crystal	space group	case	experiment	method	remark	result
ordered NiGa₀.₅Al₀.₅	No. 225	-	-	PBEsol	-	mean atomic volume 11.8 Å3/atom
As1 Hg1 O1 Se1	No. 5	-	-	WC	-	mean atomic volume 19.9 Å3/atom
As1 Hf1 La1	No. 129	-	-	PBEsol	-	C33 139.7 GPa; C44 25.01 GPa; directionally averaged bare plasma frequency 2.712 eV; intraband plasma frequency ωp (E ∥ ab) 2.898 eV; unscreened plasma frequency along c 2.293 eV; product of resistivity and electron mean free path, averaged over directions 28.13 10⁻¹⁶ Ω m²
ordered K₀.₅Rb₀.₅HF₂	No. 97	-	-	r2SCAN+D3(BJ)-ATM	-	lowest zone-center optical phonon frequency (negative if imaginary) 77.71 cm^-1; average electronic part of the relative permittivity 1.909; directionally averaged long-wavelength refractive index 1.382; birefringence n∥ − n⊥ relative to the optic axis -0.018
Al1 B1 In4 Ir4	No. 12	-	-	HSE12s+SOC	-	density of states N(E) averaged over approximately EF ± 0.4 eV 0.282 states/eV per atom
Co2 Mg1 Y2	No. 71	at 1.5 GPa	-	PBEsol+SOC	-	calculated electronic band gap 0.00 eV
La2 O6 Sr1 Zr1	No. 148	-	-	r2SCAN	-	calculated density 5.723 g/cm^3; average nearest-neighbor distance 2.197 Å; unit cell dimension a 6.144 Å; length of lattice vector c 14.72 Å; avg. NN distance at the Zr site (6 neighbors) 2.111 Å
hexagonal MoTe₂	-	-1% uniaxial strain along [1-100]	unstrained MoTe2 (P63/mmc): highest zone-centre phonon 290 cm⁻¹ (micro-Raman)	r2SCAN+rVV10	without LO-TO splitting	highest optical phonon frequency at Γ 294 cm^-1
Mg6 O7 Zn1	No. 166	at 4 GPa	-	HSE06	-	calculated electronic band gap 5.58 eV
Ag1 O2 Sr1	No. 123	+1.6% uniaxial strain along [001], other dimensions held	-	r2SCAN+D4	-	density of states N(E) averaged over approximately EF ± 0.2 eV 0.150 states/eV per atom; strain energy Es 1.656 meV atom⁻¹; uniaxial normal stress (compression negative) 2.220 GPa
TaMoSi	P-62m	-	-	MS2	-	mean atomic volume 15.1 Å3/atom
SiSbTe3	P21/m	-	SiSbTe3 (R-3): band gap 0.6 eV (powder, optical absorption edge)	HSE12+SOC	-	calculated electronic band gap 0.00 eV
Ge1 Ir1 Si1 Ti1	No. 99	-	-	SG4	-	calculated electronic band gap 0.00 eV
Cu1 Pd1 Zn1	No. 107	on the lattice of PdAuZn	-	PBEsol+DMFT	-	maximum dynamically screened moment of a d shell in the paramagnetic state 0.010 Bohr magnetons; instantaneous d-shell moment (maximum over sites) 0.540 Bohr magnetons; ratio of the quasiparticle effective mass to the band mass 1.006
Al1 As2 Ga2 In3 P4	No. 5	-	-	PBEsol	-	bulk modulus B 71 GPa
C1 Li1 N1	No. 59	-	C1 Li1 N1 (Pnma): formation enthalpy -121 kJ/mol, or -0.418 eV/atom	r2SCAN	-	ΔEf -0.36 eV atom⁻¹
Al2 Ca1 Te4	No. 125	-1% biaxial strain in the (001) plane	-	PBEsol	-	lowest zone-center optical phonon frequency (negative if imaginary) 52.97 cm^-1
Nb4Pt	C2/m	-	-	MACE-MPA-0 (machine-learned potential)	-	bulk modulus B 214 GPa
Hf1 Li1 Pb1 Rh1	No. 216	-	-	PBEsol	without LO-TO splitting	highest optical phonon frequency at Γ 372 cm^-1
As4 Cd1 In4 S1	No. 160	-	-	HLE16	-	calculated electronic band gap 0.21 eV
ZrNbAl4	F-43m	-	-	SCAN+rVV10	-	density of states N(E) averaged over approximately EF ± 0.4 eV 0.399 states/eV per atom
Cd1 Se1	No. 152	-	Cd1 Se1 (cadmoselite, P63mc): density 5.6738 g/cm³ (X-ray density)	r2SCAN	-	unit cell dimension a 4.227 Å; length of lattice vector c 9.912 Å; calculated density 6.217 g/cm^3; average nearest-neighbor distance 2.666 Å
Al1 P1 Si1	No. 160	-	-	PBEsol	without LO-TO splitting	highest optical phonon frequency at Γ 491 cm^-1
Cu2 Sr2 Zn1	No. 71	-	-	optB86b-vdW	doubtful: it includes the strain energy of another functional's geometry	ΔEf -0.13 eV atom⁻¹
zinc-blende InP	F-43m	-1% biaxial strain in the (110) plane	unstrained InP (zincblende, F-43m): band gap 1.41 eV (0 K)	HSE06	-	calculated electronic band gap 1.40 eV
Pt8 Ti1	No. 139	-	-	EAM (force field)	without LO-TO splitting	highest optical phonon frequency at Γ 243 cm^-1
Ag1 Cd1 Cu1 S4 Si1	No. 82	-	-	PET-MAD-S 1.6+D3(BJ) (machine-learned potential)	-	C44 28.56 GPa; polycrystalline Poisson's ratio ν (Hill average) 0.369; longitudinal sound velocity vl (polycrystalline) 4.658 km s⁻¹; transverse elastic wave velocity in the polycrystal 2.121 km s⁻¹; Debye temperature derived from elastic moduli 261.2 K
Mo1 Re2 S5 Se1	No. 8	-	-	rVV10	-	calculated electronic band gap 0.15 eV
Cu2 S3 Si1	No. 36	-	-	PBE0-1/3	-	mean atomic volume 17.8 Å3/atom
Br3 Cs3 Cu1 Fr1	No. 38	-	-	HSE06	-	calculated electronic band gap 2.66 eV
AgLaTe2	R-3m	-	-	optB88-vdW	-	ΔEf -0.94 eV atom⁻¹
Ag2 I6 Te1	No. 162	-	-	LDA	without LO-TO splitting	highest optical phonon frequency at Γ 149 cm^-1